CsPbSnI5 (space group Fmmm), +0.5% uniaxial strain along [010] | DFT (PBE) | volume 44.7 Å^3/atom
Mo2S3Te5W2 (space group Pm, monoclinic), under uniaxial strain of +0.75% in the [100] direction | optB88-vdW | volume 24.4 Å^3/atom
S8TaW3 (space group Pmm2, orthorhombic), under biaxial strain of -2% in the (010) plane | r2SCAN+D3(BJ) | a 3.146 Å | lattice parameter b 12.34 Å | unit cell dimension c 5.454 Å | mass per unit volume 7.754 g/cm3 | mean nearest-neighbour distance 2.401 Å | shortest S–neighbor distance in the first coordination shell 2.398 Å
Mg2GeSiO6 (space group R3) | DFT (PBEsol) | lowest ω_opt(Γ) (< 0 if imaginary) 240.0 cm^-1
MoReS4 (space group P-3m1, trigonal) | PBE+D3(BJ) | a 3.146 Å | unit cell dimension c 23.83 Å | mass per unit volume 6.671 g/cm3 | mean nearest-neighbour distance 2.395 Å | shortest Mo–neighbor distance in the first coordination shell 2.399 Å | largest Mo–ligand distance in the first coordination shell 2.400 Å
Ga3Rb (space group I-4m2, tetragonal), under biaxial strain of +1.2% in the (100) plane | DFT (PBE) | a 6.439 Å | unit cell dimension c 15.43 Å | mass per unit volume 4.591 g/cm3 | mean nearest-neighbour distance 2.868 Å | shortest Ga–neighbor distance in the first coordination shell 2.506 Å | largest Ga–ligand distance in the first coordination shell 2.889 Å; vs observed: unstrained Ga3Rb (I-4m2): a = 6.315 Å (single crystal, single-crystal X-ray diffraction)
Ag2AlInTe4 (space group I-4), +1.6% biaxial strain in the (001) plane, other dimensions held | r2SCAN meta-GGA | energy difference ΔE with respect to the unstrained lattice 4.646 meV/atom | average in-plane normal stress (+ tensile, − compressive) 1.407 GPa
WMoTe4 (space group P-6m2) | DFT-LDA | effective mass of electrons 0.41 m_e
N2NbTi (space group P-6m2, hexagonal) | DFT (PBE) | mass per unit volume 6.900 g/cm3 | mean nearest-neighbour distance 2.165 Å | a 2.961 Å | unit cell dimension c 5.348 Å | mean bond length between the Ti site and its 6 nearest neighbours 2.159 Å
AlFeLa2O6 (space group R-3, rhombohedral) | PET-OMat-S (machine-learned potential) | bulk modulus B0 63 GPa
Mg2Cu2SiGeO8 (space group Imm2), +3.6% biaxial strain in the (100) plane | DFT (PBEsol) | largest Si–ligand distance in the first coordination shell 1.687 Å | strain perpendicular to the (100) plane -2.701 %
hexagonal Na3Sb, under biaxial strain of +1.6% in the (0001) plane, other dimensions fixed | PET-OMAD-S (machine-learned potential) (remark: without LO-TO splitting) | maximum zone-center phonon frequency (no LO-TO splitting) 194 cm^-1
Co2FePd2 (space group I4/mmm, tetragonal) | TPSS | electronic DOS in a window of about ±0.2 eV centered on the Fermi energy 0.775 states/eV per atom | near-EF spin polarization -65.21 % | highest spin moment of any atom 2.721 μB
Zn5S3Te2 (space group R3m) | r2SCAN meta-GGA | lowest ω_opt(Γ) (< 0 if imaginary) 33.79 cm^-1
PtS4Zr (space group P2/m, monoclinic), under biaxial strain of -4.5% in the (100) plane, other dimensions fixed | PBE+D3(BJ) | mean nearest-neighbour distance 2.432 Å | shortest Pt–neighbor distance in the first coordination shell 2.399 Å | largest Pt–ligand distance in the first coordination shell 2.443 Å
SnGeC6 (space group P-42m) | GFN1-xTB (tight binding) | calculated E_gap 1.35 eV
rhombohedral GeTe, under uniaxial strain of +1.2% in the [0001] direction | DFT (PBEsol) | volume 26.4 Å^3/atom; vs observed: unstrained GeTe (Fm-3m): volume = 26.81 Å³/atom (diffraction)
SnSi3O8 (space group C2), -3.6% biaxial strain in the (001) plane | revPBE+D3(BJ) | hole effective mass mh* harmonically averaged over directions 3.154 m_e
HfMoP2 (space group Imm2), -0.8% uniaxial strain along [001] | DFT (PBEsol) | electronic DOS in a window of about ±0.2 eV centered on the Fermi energy 0.193 states/eV per atom | average Fermi velocity 3.019 10⁵ m/s | energy difference ΔE with respect to the unstrained lattice 0.578 meV/atom | uniaxial stress σ (positive in tension) -1.529 GPa
CdMg2O6Zn3 (space group P3m1, trigonal), under biaxial strain of -2.4% in the (11-20) plane | HSE03 | calculated E_gap 2.89 eV
B1 InN | PET-MAD-S 1.6 (machine-learned potential) | volume 12.6 Å^3/atom; vs observed: InN (P63mc): volume = 15.39 Å³/atom (diffraction)
Heusler Cu2InLa, -4.5% strain along the [111] axis, no transverse cell relaxation | DFT (PBEsol) | lowest ω_opt(Γ) (< 0 if imaginary) 89.17 cm^-1
C5Si (space group P-3m1, trigonal) | PET-MAD-S 1.6 (machine-learned potential) | C44 283.6 GPa | Poisson's ratio (Voigt–Reuss–Hill average) 0.151 | hardness (Vickers, empirical estimate) 47.25 GPa | polycrystalline P-wave velocity 14.94 km s⁻¹ | transverse sound velocity vt of the polycrystalline aggregate 9.585 km s⁻¹ | Debye temperature derived from elastic moduli 1626 K
MnAu2 (space group I4/mmm) | r2SCAN meta-GGA | volume 16.7 Å^3/atom
Ge3SnZr4 (space group P3m1, trigonal) | optB88-vdW | volume 22.6 Å^3/atom
MoS8W3, 2D form | DFT (PBEsol) | CBM depth below vacuum 3.91 eV
SSeTe2Zn4 (space group P3m1, trigonal) | PET-OMat-S (machine-learned potential) | volume 25.7 Å^3/atom
BaO6Ru2Sr (space group Fm-3m, cubic) | DFT (PBEsol) (remark: doubtful) | highest spin moment of any atom 1.121 μB
Si4TaTi3 (space group Pmmm, orthorhombic), +1.6% strain along the [100] axis, no transverse cell relaxation | PET-OMAD-S (machine-learned potential) | energy difference ΔE with respect to the unstrained lattice 2.453 meV/atom | uniaxial stress σ (positive in tension) 3.426 GPa
Fe2Pt3 (space group I4/mmm, tetragonal), using the Fe2Ni3 cell parameters | WC | electronic DOS in a window of about ±0.2 eV centered on the Fermi energy 1.082 states/eV per atom | highest spin moment of any atom 2.164 μB
RbSrLaWO6 (space group F-43m) | DFT (PBE) | mass per unit volume 6.103 g/cm3 | mean nearest-neighbour distance 2.210 Å | a 8.636 Å | mean bond length between the Rb site and its 12 nearest neighbours 3.061 Å
Au3Ba2O8Sb3 (space group R32, rhombohedral) | DFT (PBE) | a 9.066 Å | unit cell dimension c 11.23 Å | mass per unit volume 8.469 g/cm3 | mean nearest-neighbour distance 2.268 Å